First-principles data

Within GGA-PBE, AlGa5As6 (space group Cm) is found to have a formation energy of -0.37 eV/atom. Within RPBE, a (100) slab of FeAlF5 (space group Immm) (5.4 Å film) (remark: doubtful: it includes the strain energy of another functional's geometry) is found to have a surface energy of 0.70 J/m2. A (100) slab of MnP-type CoP (12.5 Å film) was studied in GGA-PBEsol, where its work function equals 5.18 eV. Within PBE+D3(BJ), a sheet of SnSSe (space group Cm) (2 layers) is found to have a calculated band gap of 0.80 eV. When SnSSe (alloy, P-3m1) is measured, the band gap is 1.59 eV (nanostructure, diffuse reflectance).